DFT results

compound & space group & case & theory & remark & result & observed \\
\hline
O4 Pb1 Zr1 & P2_1 & - & DFT (r2SCAN) & - & V/N 12.7 Å^3/atom & - \\
ilmenite-type CaSnO3 & - & - & r2SCAN+U, scaled to measurement & - & Mn²⁺ emission energy (r2SCAN+U) 2.22 eV & - \\
As16 P16 Si16 Sn1 Zn15 & C2 & - & HSEsol & - & V/N 20.0 Å^3/atom & - \\
ordered Hf0.5Zr1.5C & P-3m1 & - & DFT (r2SCAN) & - & elongation of the Wulff shape 1; Wulff shape flatness 1.555; weighted surface energy of the Wulff shape 1.90 J/m²; E_form (5 nm NP) -0.428 eV atom⁻¹ & - \\
Na2 O3 V1(10-1) surface & C2/m & - & r2SCAN+rVV10 & - & ionisation energy I at the semilocal level 3.27 eV; CBM depth below vacuum (semi-local functional) 2.38 eV & - \\
C2 Hf1 Ta1 & R-3m & - & DFT (r2SCAN) & - & orientationally averaged coefficient of linear thermal expansion αL at 300 K from fully quasiharmonic r²SCAN calculations 5.8 ×10⁻⁶ K⁻¹; fraction of the positive contribution to thermal expansion canceled by modes with negative Grüneisen parameters at 300 K (r2SCAN) 0.00 % & C2 Hf1 Ta1 (alloy, Fm-3m): linear thermal expansion coefficient = 7.41 10⁻⁶/K (95.7% dense, 298 to 2273 K) \\
Cd1 O6 Te1 Zr1 & P312 & - & r2SCAN+rVV10 & - & magnetic moment per atom 0.00 μB per atom & - \\
Fe3 Ga4 V9 & P-43m & - & DFT (r2SCAN) & - & formation enthalpy -0.18 eV atom⁻¹ & - \\
Ca4 S1 Sb2(112) surface & I-42d & - & DFT (r2SCAN) & - & surface formation energy 0.61 J/m² & - \\
calcio-olivine (Ca2SiO4) & - & - & r2SCAN (on a learned potential's structures, which DFT didn't relax again where its forces were small, with any size correction from that potential's own relaxations) & - & diffusion barrier of interstitial copper along the most favourable path 0.315 eV & - \\
Zr3TaN4 & P-6m2 & - & DFT (r2SCAN) & - & crystallographic density Dx 9.10 g/cc; decomposition energy ΔEd (compound minus competing phases) 87 meV/atom; cohesive energy (E_coh) 7.22 eV atom⁻¹; Fermi-level density of states 0.40 per eV per atom & - \\
Ag2 F6 Si1 & C2/m & - & r2SCAN+rVV10 & - & magnetic moment per atom 0.00 μB per atom & - \\
Al2 Ge1 N4 Zn1 & I-42m & - & hybrid DFT (HSE06) & - & hole Fermi surface complexity factor (HSE06) 4.5; minimum effective mass of holes over all directions at the HSE06 level 1.03 m_e; HSE06 hole effective mass along the heaviest direction 1.45 m_e; min[E_VB1(k) − E_VB2(k)] for the top two valence bands near the VBM (HSE06) 0.00 eV; assured Nv*K* for holes (HSE06) 3.8; assured HSE06 hole DOS effective mass 2.67 m_e & - \\
Y2Ge5 & Pmmn & (113) surface & DFT (r2SCAN) & - & work function φ 3.97 eV & - \\
Al13 Mn2(111) surface & P-1 & - & DFT (r2SCAN) & perhaps lowered by a distortion & surface formation energy 1.19 J/m² & - \\
Ni1 O4 V1 & C2/m & - & r2SCANh & - & formation enthalpy -1.90 eV atom⁻¹ & - \\